{"formula": "diamond-cubic germanium", "case": "P = 8 GPa", "xc": "r2SCAN", "cell volume per atom [Å3/atom]": 20.9, "expt.": "Ge (Fd-3m) at ambient pressure: volume 22.63 Å³/atom (298 K, diffraction)"}
{"formula": "hexagonal close-packed magnesium", "case": "under biaxial strain of +2% in the (0001) plane", "xc": "PET-OMAD-S (machine-learned potential)", "cell volume per atom [Å3/atom]": 23.1, "expt.": "unstrained Mg (P63/mmc): volume 23.79 Å³/atom (diffraction)"}
{"formula": "Sc2InAlN4", "sg": "R3m", "case": "under biaxial strain of +0.5% in the (0001) plane", "xc": "PBEsol", "cell volume per atom [Å3/atom]": 10.9}
{"formula": "Al4NPSb2", "sg": "R3m", "xc": "PBE", "cell volume per atom [Å3/atom]": 22.5}
{"formula": "WMo", "sg": "Cmmm", "xc": "PET-MAD-S 1.6 (machine-learned potential)", "cell volume per atom [Å3/atom]": 15.9}
{"formula": "spinel GeFe2O4", "case": "under biaxial strain of +1.2% in the (110) plane", "xc": "MACE-MPA-0 (machine-learned potential)", "cell volume per atom [Å3/atom]": 11.4, "expt.": "unstrained GeFe2O4 (Fd-3m): volume 10.63 Å³/atom (diffraction)"}
{"formula": "Li8PbGeO8", "sg": "Amm2", "xc": "PBE", "cell volume per atom [Å3/atom]": 10.6}
{"formula": "Ga4Al3As6Bi", "sg": "I-4m2", "xc": "MACE-MPA-0 (machine-learned potential)", "cell volume per atom [Å3/atom]": 24.8}
{"formula": "CuAu-type InGaAs2", "xc": "PBE+D3", "cell volume per atom [Å3/atom]": 26.1}
{"formula": "YAlO3", "sg": "R-3c", "xc": "SevenNet-0+D3(BJ) (machine-learned potential)", "cell volume per atom [Å3/atom]": 10.2, "expt.": "YAlO3 (P63/mmc): volume 12.34 Å³/atom (diffraction)"}
{"formula": "tetragonal Bi2Pd", "xc": "r2SCAN+rVV10", "cell volume per atom [Å3/atom]": 24.6, "expt.": "volume 24.46 Å³/atom (diffraction)"}
{"formula": "Al2AsSb", "sg": "R3m", "case": "+1.6% biaxial strain in the (0001) plane", "xc": "PET-OMat-S+D3(BJ) (machine-learned potential)", "cell volume per atom [Å3/atom]": 26.5}
{"formula": "Hf2ZrSnSe8", "sg": "I-42m", "xc": "PBEsol", "cell volume per atom [Å3/atom]": 23.5}
{"formula": "LaPt4In", "sg": "F-43m", "case": "+0.5% biaxial strain in the (001) plane", "xc": "PBEsol", "cell volume per atom [Å3/atom]": 18.6}
{"formula": "Cd5S3Se2", "sg": "R3m", "case": "-1% biaxial strain in the (11-20) plane", "xc": "Stillinger-Weber (force field)", "cell volume per atom [Å3/atom]": 25.6}
{"formula": "Y2Sc2AlInN6", "sg": "P2/m", "xc": "r2SCAN", "cell volume per atom [Å3/atom]": 12.3}